Comparing methods with experiment: volume

hexagonal HfB2
- calculated, PBE0: 9.86 Å³/atom
- calculated, HSE: 9.866 Å³/atom
- calculated, GGA-PBEsol: 9.731 Å³/atom
- calculated, LDA: 9.54 Å³/atom
- calculated, r²SCAN: 9.88 Å³/atom
- expt.: 9.90 Å³/atom (diffraction)

KAu4Sn6 (Fddd)
- calculated, r²SCAN: 24.68 Å³/atom
- expt.: 23.98 Å³/atom (293 K, diffraction)

C6H8CdN6O6 (P21/c)
- calculated, r2SCAN+rVV10: 9.91 Å³/atom
- expt.: 10.56 Å³/atom (298 K, diffraction)

α-PbAlO(BO3)
- calculated, r²SCAN: 11.6 Å³/atom
- calculated, GGA-PBE: 12.09 Å³/atom
- calculated, LDA: 11.1 Å³/atom
- calculated, GGA-PBEsol: 11.55 Å³/atom
- calculated, PBE0: 11.68 Å³/atom
- expt.: 11.33 Å³/atom (diffraction)

alpha-Hg2Te2O7
- calculated, r²SCAN: 13.68 Å³/atom
- expt.: 13.35 Å³/atom (diffraction)

RhF3 (R-3c)
- calculated, r²SCAN: 11.71 Å³/atom
- calculated, RPBE: 12.75 Å³/atom
- calculated, GGA-PBE: 12.41 Å³/atom
- calculated, LDA: 11.02 Å³/atom
- calculated, GGA-PBEsol: 11.66 Å³/atom
- expt.: 11.64 Å³/atom (diffraction)

YbNi4P2 (P42/mnm)
- calculated, GGA-PBEsol: 12.31 Å³/atom
- calculated, r²SCAN: 12.53 Å³/atom
- calculated, MACE-MPA-0 (machine-learned potential): 12.77 Å³/atom
- expt.: 12.75 Å³/atom (diffraction)

Rb3Mn2Cl7 (I4/mmm)
- calculated, r2SCAN+U+rVV10: 27.46 Å³/atom
- calculated, r2SCAN+U: 28.16 Å³/atom
- calculated, r2SCAN+rVV10: 26.96 Å³/atom
- calculated, GGA-PBE: 28.4 Å³/atom
- expt.: 28.21 Å³/atom (diffraction)
- expt.: 27.78 Å³/atom (diffraction)

C14H12F12I2N2 (P-1)
- calculated, HSE06+D3(BJ): 12.17 Å³/atom
- calculated, PET-MAD-S 1.6+D3(BJ) (machine-learned potential): 11.84 Å³/atom
- calculated, r2SCAN+D3(BJ): 11.76 Å³/atom
- calculated, LDA: 10.44 Å³/atom
- calculated, rVV10: 11.54 Å³/atom
- expt.: 12.08 Å³/atom (90 K, diffraction)

grossular garnet Ca3Al2Si3O12
- calculated, r²SCAN: 10.39 Å³/atom
- calculated, GGA-PBEsol: 10.37 Å³/atom
- calculated, HSE: 10.4 Å³/atom
- calculated, GGA-PBE: 10.7 Å³/atom
- calculated, LDA: 10.04 Å³/atom
- expt.: 10.38 Å³/atom (205 K, diffraction)
- expt.: 9.80 Å³/atom (293 K, diffraction)
- expt.: 10.40 Å³/atom (diffraction)
- expt.: 10.39 Å³/atom (298 K, diffraction)

YIr (Pm-3m)
- calculated, LDA: 18.93 Å³/atom
- expt.: 19.65 Å³/atom (diffraction)

C2H2N4O3 (P21/c)
- calculated, r2SCAN+rVV10: 9.81 Å³/atom
- expt.: 10.46 Å³/atom (298 K, diffraction)
- expt.: 10.23 Å³/atom (100 K, diffraction)
- expt.: 10.39 Å³/atom (250 K, diffraction)
- expt.: 10.33 Å³/atom (200 K, diffraction)